compound & symmetry & experiment & theory & remark & calculated VBM–CBM gap [eV] \\
\hline
Te$_{3}$Se$_{3}$ & #146 & Se0.5Te0.5 (alloy, P3121): optical gap 0.75 eV (approximate, nominal composition, optical absorption) & r2SCAN+rVV10 & - & 0.9 \\
PtTe & #166 & band gap 0 eV (a metal, no gap) & r²SCAN & - & 0.0 \\
Nd2Zr3O9 & P-1 & - & r²SCAN & 4f levels left out & 4.3 \\
LiMgAlP2 & I-4 & - & DD-r2SCANH & - & 2.6 \\
TlAlSiO$_{4}$ & #62 & - & DD-RSH-CAM with spin-orbit coupling & - & 6.2 \\
Ta2Zn3Al14Ge & P4/nmm & - & r²SCAN & - & 0.0 \\
Li2SiO3 & Cmc21 & - & DD-r2SCANH & - & 9.6 \\
BiCoTeO6 & P-31c & - & r2SCAN+U & - & 2.4 \\
CuAl2Si2As5 & P1 & - & HSE & - & 1.4 \\
GeSi & #166 & Si0.5Ge0.5 (alloy, amorphous): optical gap 1.43 eV (film, hydrogenated a-Si,Ge:H, about 50 at.% Ge, magnetron sputtered, Tauc plot) & r²SCAN & - & 0.6 \\
ZnBe$_{15}$O$_{16}$ & #115 & - & r²SCAN & - & 2.8 \\
Li2Cu8B19C22N19I10 & P1 & - & HSE & - & 0.6 \\
Be$_{2}$BCON$_{3}$ & #1 & - & HSE & - & 4.5 \\
phosphorus(III) fluoride & #220 & - & HSE06+D3 & - & 7.1 \\
CoSbS & P213 & CoSbS (pararammelsbergite type, Pbca): band gap 0.5 eV (thermal gap, from data above 600 K, resistivity vs temperature) & HSE & - & 1.4 \\
BaBi2O6 & P-31m & optical gap 1.93 eV (diffuse reflectance) & r²SCAN & - & 1.9 \\